At the PW91 level, a sheet of VSnSe4 (+0.75% biaxial strain in its plane) shows a net moment of 0.15 μB/atom. At the GW (G0W0@PBE) level, BaPbZr2O6 (Cmmm, No. 65) shows a computed smallest direct gap of 4.189 eV. According to HSE03, a sheet of GeSb2STe3 (uniaxial ΔL/L0 = +3% along the in-plane direction orthogonal to a shortest lattice vector) (remark: doubtful) has an ionization energy of 5.38 eV. According to HSE06, Cd2PH (P-6m2, No. 187) (under 6 GPa) has a computed smallest direct gap of 1.763 eV. According to rev-vdW-DF2, CuSn2SbBr8 (P4mm) has a volume of 32.0 Å³/atom. According to MACE-MPA-0 (machine-learned potential), ordered GeS0.25Se0.25Te0.5 (C2/m, No. 12) has a bulk modulus of 56 GPa. At the PBE+D4 level, In3Au5O4 (C2/m, No. 12) shows a volume of 19.7 Å³/atom. At the GGA-PBE level, Pb2CdAs2 (Cmc2_1, No. 36) (applied [100]–[001] shear of +3%) (remark: doubtful) shows a mean electron mass of 0.34 m_e. At the GGA-PBEsol level, TiSi3O8 (Cmmm, No. 65) ((100) biaxial strain, ε = -1.6%) shows a lattice constant a of 6.070 Å, a lattice constant b of 6.023 Å, a lattice constant c of 5.431 Å, a density of 4.350 g/cm³, a mean distance to the nearest neighbour of 1.779 Å and a shortest distance from Ti to its first shell of neighbours of 1.896 Å. At the GGA-PBE level, Co2NiSi6 (Immm, No. 71) (under 5 GPa) shows a computed band gap of 0.00 eV. According to r²SCAN, ordered Sn0.25Si0.75O2 (Fmm2, No. 42) has a mean electron mass of 0.86 m_e. According to GGA-PBEsol, a sheet of ZrSnTe4 (+1% in-plane biaxial strain) (remark: doubtful) has a density of states within about 0.2 eV of the Fermi level of 0.362 states/eV per atom. According to LDA, TiMoTe4 (Pmn2_1, No. 31) has a density of states within about 0.4 eV of the Fermi level of 0.574 states/eV per atom. According to GGA-PBE, ordered BaHf0.5Zr0.5O3 (P4/mmm, No. 123) (+4.5% strain applied along the [100] axis) has a computed smallest direct gap of 3.129 eV. At the revPBE level, TiNbC2 (P4/mmm, No. 123) (under 1.5 GPa) shows a density of states within about 0.2 eV of the Fermi level of 0.326 states/eV per atom and a mean Fermi velocity of 6.208 10⁵ m/s. At the r²SCAN level, PdAu (Pm-3m) shows a bulk modulus of 164 GPa. At the r²SCAN+rVV10 level, AlN shows a volume of 10.4 Å³/atom. In experiments on AlN (P63mc), the volume is 10.43 Å³/atom (diffraction). According to PET-OMat-S (machine-learned potential), VO2 (Pnma, No. 62) has a volume of 16.3 Å³/atom. In experiments on VO2 (P21/c), the volume is 9.84 Å³/atom (diffraction). According to GGA-PBEsol, B32 LiGa has a density of 4.258 g/cm³. According to LDA, HfTi3AlN3 (P-3m1, No. 164) (+0.5% strain applied along the [0001] axis) has a lattice constant a of 2.992 Å, a lattice constant c of 23.61 Å, a density of 7.096 g/cm³, a mean distance to the nearest neighbour of 2.182 Å, a shortest distance from N to its first shell of neighbours of 2.051 Å and a longest distance from N to its first shell of neighbours of 2.174 Å. According to GW (G0W0@PBE), InGaO3 (R-3, No. 148) (under 4 GPa) has a computed smallest direct gap of 3.501 eV. As measured, InGaO3 (β-Ga2O3 type, C2/m) at ambient pressure has a band gap of 3.3 eV (approximate). According to MACE-MPA-0 (machine-learned potential), Mn2FeCo3Ni6 (Pmm2) (+1.6% biaxial strain in the (001) plane, other dimensions held) has an energy relative to the unstrained cell of 6.867 meV/atom and a mean in-plane stress, positive in tension of 5.849 GPa. At the r²SCAN level, ScGe2SbTe5 (P3m1, No. 156) (remark: doubtful: it includes the strain energy of another functional's geometry) shows an energy of formation of -0.43 eV/atom. According to RPBE, RuGe (Pm-3m, No. 221) has a longitudinal speed of sound in a polycrystal of 5.365 km/s, a transverse speed of sound in a polycrystal of 2.576 km/s and an elastic Debye temperature of 355.6 K. According to GGA-PBEsol, PbCdSe2 (P3m1, No. 156) has a computed band gap of 0.83 eV. According to GGA-PBE, Zr2GeSiO8 (R3m) (at 6 GPa) has a change in volume of -5.410 %. At the GGA-PBE level, BaLaFe2O6 (Fm-3m, No. 225) (-3% strain applied along the [111] axis) shows a net moment of 0.66 μB/atom. According to GGA-PBE, GeSnS2 (Pma2) has a computed band gap of 0.62 eV. At the rSCAN level, TiO2 (P3_121, No. 152) shows a computed band gap of 3.87 eV. In experiments on TiO2 (phase not stated), the band gap is 3.2 eV. According to GGA-PBEsol, ordered Si0.5Ge2.5N4 (R-3m, No. 166) has a computed smallest direct gap of 2.127 eV. At the vdW-DF-cx level, wurtzite ZnSe (P6_3mc, No. 186) ((0001) biaxial strain, ε = +3%) shows a lowest optical phonon at the zone centre (negative if imaginary) of 60.40 cm⁻¹. At the PET-OMat-S (machine-learned potential) level, SiO2 (Cc) (+2% uniaxial strain along [010]) shows a volume of 16.1 Å³/atom. Experiment gives unstrained SiO2 (Cc) a volume of 14.74 Å³/atom (diffraction).